- C6H6N2O4S (Cc): HSE06+D3 lattice constant a 7.349 Å, lattice constant b 14.45 Å, lattice constant c 7.269 Å, density 1.744 g/cm³, mean distance to the nearest neighbour 1.179 Å, β of the conventional cell 93.61 °
- RbKH2S2O6 (P1), -3% uniaxial strain along [001]: HSE06 lattice constant a 5.043 Å, lattice constant b 5.873 Å, lattice constant c 6.507 Å, density 2.681 g/cm³, mean distance to the nearest neighbour 1.543 Å, shortest distance from S to its first shell of neighbours 1.479 Å
- La3TiO4Cl5 (Pnma): HSE06 lattice constant a 16.87 Å, lattice constant b 4.056 Å, lattice constant c 14.75 Å, density 4.644 g/cm³, mean distance to the nearest neighbour 2.420 Å, shortest distance from La to its first shell of neighbours 2.269 Å; vs measured: a = 16.76, b = 4.099, c = 14.634 Å (single crystal, single-crystal structure determination, on the paper's own axes)
- Ag2Ge3 (P6_3/mmc): PBEsol lattice constant a 4.148 Å, lattice constant c 13.09 Å, density 7.383 g/cm³, mean distance to the nearest neighbour 2.677 Å
- brownmillerite-type Sr2In2O5, (100) plane strained biaxially by -0.8%: r²SCAN lattice constant a 16.03 Å, lattice constant b 6.031 Å, lattice constant c 5.800 Å, density 5.746 g/cm³, mean distance to the nearest neighbour 2.163 Å, shortest distance from In to its first shell of neighbours 2.030 Å; vs measured: Sr2In2O5 (Ima2): a = 15.84, b = 6.049, c = 5.81 Å (diffraction, on the paper's own axes)
- H3PS4 (Cm): r²SCAN+D3(BJ) lattice constant a 6.737 Å, lattice constant c 5.229 Å, density 1.695 g/cm³, mean distance to the nearest neighbour 1.510 Å, β of the conventional cell 118.2 °
- LuNbSe4 (C2/c), (001) plane strained biaxially by +0.5%: r²SCAN lattice constant a 8.116 Å, lattice constant b 14.09 Å, lattice constant c 6.406 Å, density 6.631 g/cm³, mean distance to the nearest neighbour 2.568 Å, strain normal to the (001) plane -0.393 %
- Ir2Rh4Al3Ga3 (Pmmm): r²SCAN lattice constant a 2.997 Å, lattice constant b 5.981 Å, lattice constant c 8.994 Å, density 11.19 g/cm³, mean distance to the nearest neighbour 2.588 Å
- high-pressure cubic palladium difluoride: PBEsol lattice constant a 5.270 Å, density 6.555 g/cm³, mean distance to the nearest neighbour 2.152 Å; vs measured: a = 5.322 Å (high-pressure cubic); PdF2 (tetragonal, P42/mnm): density 5.8 g/cm³
- A15 Cr3Ge: r²SCAN lattice constant a 4.539 Å, density 8.119 g/cm³, mean distance to the nearest neighbour 2.336 Å, shortest distance from Ge to its first shell of neighbours 2.537 Å, longest distance from Ge to its first shell of neighbours 2.537 Å; vs measured: a = 4.63 Å (X-ray powder diffraction), density 7.28 g/cm³ (cubic)
- C2N2S (Pbca): r²SCAN+D3(BJ) lattice constant a 6.563 Å, lattice constant b 12.25 Å, lattice constant c 8.427 Å, density 1.649 g/cm³, mean distance to the nearest neighbour 1.264 Å, shortest distance from N to its first shell of neighbours 1.157 Å; vs measured: a = 6.87, b = 12.84, c = 8.56 Å (diffraction, on the paper's own axes)
- C3H6N8 (P-1), pressurized to 4 GPa: r²SCAN+D3(BJ) lattice constant a 5.874 Å, lattice constant b 6.763 Å, lattice constant c 7.691 Å, density 2.047 g/cm³, mean distance to the nearest neighbour 1.165 Å, shortest distance from C to its first shell of neighbours 1.304 Å
- Mg3CuO4 (Cmmm): r²SCAN lattice constant a 6.068 Å, lattice constant b 8.169 Å, lattice constant c 3.023 Å, density 4.443 g/cm³, mean distance to the nearest neighbour 2.021 Å
- BiSbOS2 (Cmc2_1): r²SCAN lattice constant a 3.819 Å, lattice constant b 16.52 Å, lattice constant c 7.074 Å, density 6.114 g/cm³, mean distance to the nearest neighbour 2.386 Å
- Fe2Co3PtNi2 (Pmm2): r²SCAN lattice constant a 3.498 Å, lattice constant b 5.152 Å, lattice constant c 5.187 Å, density 10.68 g/cm³, mean distance to the nearest neighbour 2.502 Å
- Ta2Nb2Ru5Co (Cm), Cm ordered phase, 60% dissimilar pairs: r²SCAN lattice constant a 14.22 Å, lattice constant b 4.205 Å, lattice constant c 5.359 Å, density 12.29 g/cm³, mean distance to the nearest neighbour 2.604 Å